Computed values

Task: estimate the r2SCAN result for SrCu₂Cd₂ (C2/m).
Answer: bulk modulus B 52 GPa

Task: estimate the r2SCAN result for B2 NiAl (Pm-3m).
Answer: bulk modulus B 178 GPa
When it is measured, the bulk modulus is 166 GPa.

Q: What does r2SCAN give for MgIn₂GeN₄ (I4̄)?
A: The bulk modulus B is 151 GPa.

Task: estimate the r²SCAN+U result for iron(II) pyrophosphate (Fe₂P₂O₇) (P1̄).
Answer: bulk modulus B 110 GPa

Q: What does r2SCAN give for Sc₅AsSe₄ (Immm)?
A: The bulk modulus B is 88 GPa.

Task: estimate the r²SCAN+rVV10 result for Ti₃Zn₂Ga (P4/mmm).
Answer: bulk modulus B 121 GPa

Q: What does r²SCAN+rVV10 give for KInO₂ (R3̄m)?
A: The bulk modulus B is 105 GPa.

Task: estimate the r2SCAN result for PtTi3N2 (P63/mmc).
Answer: bulk modulus B 246 GPa

Task: estimate the r2SCAN result for Sc2In4O9 (P-3c1).
Answer: bulk modulus B 181 GPa

Task: estimate the r2SCAN result for LaNiGa (Pnma).
Answer: bulk modulus B 76 GPa

Task: estimate the r2SCAN result for Sr3Al2O6 (R-3).
Answer: bulk modulus B 104 GPa

Q: What does r2SCAN give for sodium fluoroberyllate (Na₂BeF₄) (P2₁/c)?
A: The bulk modulus B is 42 GPa.

Task: estimate the r2SCAN result for CaLa₂SnN (P4/mmm).
Answer: bulk modulus B 70 GPa

Task: estimate the r2SCAN result for orthorhombic gadolinium aluminate.
Answer: bulk modulus B 203 GPa
When it is measured, the bulk modulus is 191 GPa (orthorhombic perovskite, single crystal, single-crystal XRD).

Q: What does r2SCAN give for Ti₃TaIn₂N₂ (P3m1)?
A: The bulk modulus B is 166 GPa.

Q: What does r2SCAN give for BaSr₅O₆ (C2/m)?
A: The bulk modulus B is 89 GPa.

Q: What does r2SCAN give for chromium tetraphosphide (CrP₄) (C2/c)?
A: The bulk modulus B is 96 GPa.
In the lab, it shows a bulk modulus of 132.3 GPa (powder, X-ray diffraction in a diamond anvil cell).

Task: estimate the r²SCAN+U+rVV10 result for Ni3Fe2(SeO3)6·2H2O (P-1).
Answer: bulk modulus B 53 GPa

Task: estimate the r2SCAN result for δ-Ni₂Al₃.
Answer: bulk modulus B 146 GPa

Task: estimate the r2SCAN result for Mn₅Ge (Cmmm) (spin polarization neglected).
Answer: bulk modulus B 267 GPa

Q: What does r2SCAN give for Ba3Ga(BO3)3 (R-3)?
A: The bulk modulus B is 96 GPa.

Task: estimate the r2SCAN result for Bi₃IrO₇ (Cmcm).
Answer: bulk modulus B 150 GPa

Q: What does r2SCAN give for Fe₃Pd₁₃ (Amm2)?
A: The bulk modulus B is 182 GPa.

Task: estimate the r2SCAN result for ScTi₂Ga₄ (I4/mmm) (spin polarization neglected).
Answer: bulk modulus B 110 GPa

Q: What does r2SCAN give for Nb₂Fe₃Co (P6₃/mmc)?
A: The bulk modulus B is 159 GPa.

Q: What does r²SCAN+rVV10 give for pyrite-type zinc diselenide?
A: The bulk modulus B is 70 GPa.

Q: What does r²SCAN+U give for Ba₂CeMnO₅ (P2₁/c)?
A: The bulk modulus B is 81 GPa.

Q: What does r²SCAN+rVV10 give for In2TeS2 (I41md)?
A: The bulk modulus B is 20 GPa.

Task: estimate the r2SCAN result for Mo2GaC MAX phase (P63/mmc).
Answer: bulk modulus B 204 GPa

Q: What does r²SCAN+rVV10 give for ZrSeS (P2₁/m)?
A: The bulk modulus B is 34 GPa.

Q: What does r²SCAN+rVV10 give for ScSb₃Te₆ (P2₁/m)?
A: The bulk modulus B is 29 GPa.

Task: estimate the r2SCAN result for TeSeO₄ (Ima2).
Answer: bulk modulus B 35 GPa